Simulation summary

crystal  space group  system  measured  theory  remark  result
Zn5S4Se  Imm2  -  -  DFT (PBE)  -  volume 21.2 Å³/atom
tetragonal AgBiMo₂O₈  I4̄  -  -  MACE-MPA-0 (machine-learned potential)  -  highest zone-centre vibration of the computed cell 831.2 cm⁻¹
orthorhombic ordered Cd₀.₄Hg₀.₆Se₀.₂Te₀.₈  Imm2  -  -  DFT (PBE)  -  lowest optical phonon at the zone centre (negative if imaginary) 17.52 cm⁻¹
GaAl2N2As  I-4m2  (100) surface, 8.4 Å film  -  DFT (LDA)  -  work function 3.95 eV
antimony (Sb)  -  thin film exposing the (0001) face, ≈15-Å-thick layer  -  DFT (PBE)  -  work function 4.27 eV
hexagonal aluminum nitride (AlN)  P6̄m2  -  AlN (P63mc): volume 10.43 Å³/atom (diffraction)  DFT (LDA)  doubtful: it relaxed to a cell whose proportions differ from the given one's by over 8%  volume 11.1 Å³/atom
monoclinic Sc₅Al₂N₇  C2/m  -  -  hybrid DFT (HSE06)  -  calculated widest gap near the Fermi level 1.432 eV; calculated gap between filled and empty levels 1.432 eV
Pt3SSe5  P3m1  -  -  PBE+D3(BJ)  -  lattice constant a 3.741 Å; lattice constant c 14.34 Å
trigonal ordered Sn₀.₅Si₀.₅C (112̄0)  P3m1  6.7 Å thin film  -  PBE0@PBE  -  calculated smallest direct gap 2.204 eV
CuPt-ordered GaAlAs2  R3m  (11-20) surface, 6.1 Å film  -  MS2  -  electron affinity 4.90 eV
trigonal Zr₂NbN₃ (101̄0)  P3̄m1  8.3 Å thin film  -  DFT (PBEsol)  -  work function 3.76 eV
ScInSe3  P3m1  sheet, 2 layers  -  PBE+D3(BJ)  -  cleavage energy 0.53 J/m2
Sc3InN4  C2/m  -  -  DFT (r2SCAN)  -  hole mass (harmonic mean over directions) 0.448 m_e
Ti3CN2  I4/mmm  (001) surface, 12.7 Å film  -  DFT (r2SCAN)  -  density of states within about 0.2 eV of the Fermi level 0.351 states/eV per atom
monoclinic Al₆PAs₅  Pm  -  -  DFT (r2SCAN)  -  volume 22.4 Å³/atom
cubic PbSi₃Ge₄  P4̄3m  -  -  DFT (PBE)  -  bulk modulus 60 GPa
tetragonal ordered AlAs₀.₅Sb₀.₅  P4̄m2  S-for-As substitution, sublattice concentration 1/8  -  DFT (PBEsol)  -  substitution energy 0.19 eV
trigonal SiH  P3̄m1  atomically thin sheet, 1 layer thick  -  PBEsol+D3  -  ionization potential 5.05 eV
r-boron nitride  R3m  neutral O in an interstitial position, in the nitrogen-rich limit, using a cell of 50 atoms  -  DFT (LDA)  doubtful: it includes the strain energy of another functional's geometry  formation energy 1.22 eV
monoclinic YSc₄AlIn₂N₈  Pm  -  -  hybrid DFT (HSE06)  -  calculated band gap 1.99 eV
WMoS2Se2  Cm  sheet, 2 layers  -  PBE+D3(BJ)  doubtful  electron effective mass 0.78 m_e
HfSeTe  -  atomically thin sheet  -  hybrid DFT (HSE06)  doubtful  ionization potential 5.04 eV
polar orthorhombic zirconium dioxide (100)  -  10.6 Å thin film  ZrO2 (phase not stated): electron affinity 2.07 eV  DFT (PBE)  -  electron affinity 3.31 eV
orthorhombic WFe₂B₃  Amm2  neutral W monovacancy, 36-atom host supercell, chemical potentials taken from the elemental phases  -  DFT (r2SCAN)  doubtful: it includes the strain energy of another functional's geometry  formation energy 1.69 eV
trigonal YSc₂N₃  P3̄m1  neutral interstitial N, 24-atom host supercell  -  DFT (PBE)  -  density of states within about 0.4 eV of the Fermi level 0.138 states/eV per atom
trigonal GdY₂N₃ (112̄0)  P3̄m1  5.2 Å thin film  -  DFT (PBEsol)  -  mean distance to the nearest neighbour 2.355 Å; distance between the film's outermost nuclei 3.337 Å; shortest distance between two atoms 2.332 Å
fcc cobalt  -  -  saturation moment per atom 1.7 μB (close-packed cubic)  DFT (LDA)  -  magnetic moment 1.63 μB/atom
tetragonal ordered Cd₀.₈Hg₀.₂Te  I4̄  -  -  Stillinger-Weber (force field)  -  bulk modulus 43 GPa
CdAl2S4  I41/amd  Se substituting for S, 1 in 16  -  vdW-DF  doubtful: it includes the strain energy of another functional's geometry  substitution energy 0.63 eV
orthorhombic HfAlN  Pmn2₁  -  -  DFT (PBEsol)  -  lattice constant a 3.059 Å; lattice constant b 5.131 Å; lattice constant c 4.972 Å
trigonal AlBN₂ (112̄0)  P3m1  5.7 Å thin film  -  DFT (PBEsol)  -  surface energy 0.86 J/m2
TiMoS2Se2  P-6m2  -  -  DFT (r2SCAN)  doubtful  density of states within about 0.4 eV of the Fermi level 0.359 states/eV per atom